According to PET-OMat-S (machine-learned potential), AlIn<sub>2</sub>N<sub>6</sub>Y<sub>3</sub> [P31m] (remark: without LO-TO splitting) has a top zone-centre optical mode of 646 cm-1.
According to r2SCAN+D3(BJ), Ga<sub>2</sub>SeTe [R3m] has a V/N of 27.5 Å^3/atom.
According to PBE+D3(BJ), bismuth bromide (BiBr<sub>3</sub>) [C2/m] has a V/N of 35.6 Å^3/atom. In experiments on it, the volume is 36.37 Å³/atom (diffraction).
According to WC, Ga<sub>2</sub>InP<sub>2</sub>Sb [P3m1] has a computed E<sub>gap</sub> of 0.00 eV.
According to PBE, MoTa<sub>2</sub>W<sub>2</sub> [I4mm] (+3% equibiaxial strain in (001), other strain components zero) (remark: doubtful: the differences between the cells may be largely numerical noise or rounding) has a density of electronic states g(E) within roughly 0.2 eV on either side of the Fermi level of 0.564 states/eV per atom.
At the PBEsol level, Ta5Nb [P2/m] (+2.4% uniaxial strain along [001]) shows an a of 2.820 angstrom, a unit-cell edge length b of 4.592 angstrom, a unit-cell edge length c of 8.240 angstrom, a theoretical density of 15.53 g/cc, an average distance from each atom to its closest neighbor of 2.820 angstrom and a shortest Ta–X distance (X in the first shell) of 2.820 angstrom.
According to LDA, Pt2CoNiSi4 [Pm] has a computed E<sub>gap</sub> of 0.00 eV.
At the r2SCAN level, Br<sub>2</sub>KPSn [P-6m2] shows a lowest q = 0 optical phonon frequency ν<sub>opt</sub> (minus sign if imaginary) of -214.1 cm-1.